Task: estimate the DFT (r2SCAN) result for Lu$_3$InO$_6$ (Ia$\bar{3}$).
Answer: atomic volume 14 Å³/atom

Task: estimate the hybrid DFT (HSE06) result for ZrSnO$_3$ (P2$_1$/c).
Answer: E$_f$ -2.6 eV per atom

Task: estimate the hybrid DFT (HSE06) result for Si$_6$P$_2$S$_9$ (C2).
Answer: calculated E$_g$ 3.1 eV

Task: estimate the DFT (r2SCAN) result for Pd$_3$Au$_3$Zn$_2$Al$_4$ (P4/mmm) (slab: large).
Answer: r²SCAN ΔE$_{ads}$(H) 0.05 eV, E$_{ads}$ of CO (r2SCAN) -0.85 eV and r²SCAN adsorption energy difference ΔE_H − ΔE_CO 0.90 eV

Task: estimate the hybrid DFT (HSE06) result for Mg$_3$ZnTe$_4$ (P$\bar{4}$3m).
Answer: calculated minimum vertical gap between the valence and conduction bands 2.82 eV and calculated band-gap energy (incl. SOC) 2.53 eV

Q: What does derived from a search for surface states (r2SCAN) give for CdZnBe$_2$O$_4$ (Pc)?
A: The fraction of the bulk semilocal band gap retained at the surface is 92 %.

Q: What does DFT (r2SCAN) give for Nd$_2$O$_3$ (R$\bar{3}$)?
A: The ρ$_{calc}$ is 6.45 g/cc and the E$_{hull}$ (compound itself excluded from the hull) is 25 meV per atom.
In experiments on Nd2O3 (P-3m1), the density is 7.24 g/cm³ (293 K).

Q: What does derived from HSE06, and from the study of doping limits (r2SCAN, against HSE06's band edges) give for Sr2NF (R-3m)?
A: The energy span from the hole-doping limit to the electron-doping limit is 1.10 eV.

Q: What does hybrid DFT (HSE06) give for Sc2Ge2O7 (C2/c)?
A: The calculated E$_g$ is 6.3 eV.

Q: What does hybrid DFT (HSE06) give for Be$_3$SeS$_2$ (Cmc2$_1$)?
A: The calculated minimum vertical gap between the valence and conduction bands is 4.40 eV, the ρ$_{calc}$ is 3.10 g/cc and the E$_{hull}$ (compound itself excluded from the hull) is 15 meV per atom.

Task: estimate the DD-RSH-CAM with spin-orbit coupling result for SiSe2 (I-42d).
Answer: offset of the lowest direct gap above the band gap calculated with DD-RSH-CAM 0.06 eV

Task: estimate the r2SCAN, with faces that PET-OMat relaxed and DFT didn't result for UReB$_4$ (P2/m).
Answer: formation energy of a 5 nm nanoparticle (slabs relaxed with an MLIP only) -0.285 eV per atom

Q: What does DFT (r2SCAN) give for the (012) surface plane of UTaC$_2$ (Pnma)?
A: The workfunction is 2.9 eV.

Q: What does DFT (r2SCAN) give for alpha-La$_2$W$_2$O$_9$?
A: The atomic volume is 13 Å³/atom.
Experiment gives La2W2O9 (P-1) a volume of 13.37 Å³/atom (293 K, diffraction).

Task: estimate the hybrid DFT (HSE06) result for Na$_2$ReN$_3$ (Cmc2$_1$).
Answer: calculated minimum vertical gap between the valence and conduction bands 2.85 eV and calculated band-gap energy (incl. SOC) 2.56 eV

Q: What does DFT (r2SCAN) give for LaBC$_7$ (Cmcm)?
A: The atomic volume is 12 Å³/atom.

Task: estimate the DFT (r2SCAN) result for the (2$\bar{1}$$\bar{1}$2) surface plane of Ba$_6$PdCu (P$\bar{3}$1c).
Answer: surface energy σ 0.4 J m-2

Task: estimate the DFT (r2SCAN) result for CsY$_2$Ru$_6$Ge$_4$As$_2$ (I4/mmm).
Answer: average surface energy γ$_{avg}$ of the Wulff particle 0.71 J m-2, Wulff area ratio A$_{hkl}$/A$_{total}$ for the dominant form 69 %, flatness of the equilibrium crystal shape 4.55, elongation of the equilibrium crystal habit 1, particle sphericity from the Wulff construction 0.65 and formation energy of a 5-nanometer particle -0.479 eV per atom

Task: estimate the r2SCAN+rVV10 result for KNaMgSnSe$_4$ (P422).
Answer: E$_{hull}$ (compound itself excluded from the hull) 34 meV per atom

Q: What does DFT (r2SCAN) give for HoBeSi (P4/nmm) (remark: 4f moments left out)?
A: The net magnetization is 0.2 Bohr magnetons per atom.

Q: What does DFT (r2SCAN) give for LaYTiO$_5$ (P2$_1$/m)?
A: The ρ$_{calc}$ is 5.12 g/cc, the E$_{hull}$ (compound itself excluded from the hull) is 12 meV per atom and the cohesive energy is 7.07 eV per atom.

Task: estimate the DFT (r2SCAN) result for a neutral Ga monovacancy in W$_2$GaB$_2$ (Pmmn).
Answer: ΔM$_{tot}$ per vacancy 0.00 μB

Task: estimate the DFT (r2SCAN) result for NiRu3Al4 (P4/mmm).
Answer: atomic volume 13 Å³/atom

Task: estimate the DD-r2SCANH with spin-orbit coupling result for Zn$_2$TaN$_3$ (Cmc2$_1$).
Answer: smallest vertical gap relative to the band gap E$_g$, both from DD-r2SCANH 0.07 eV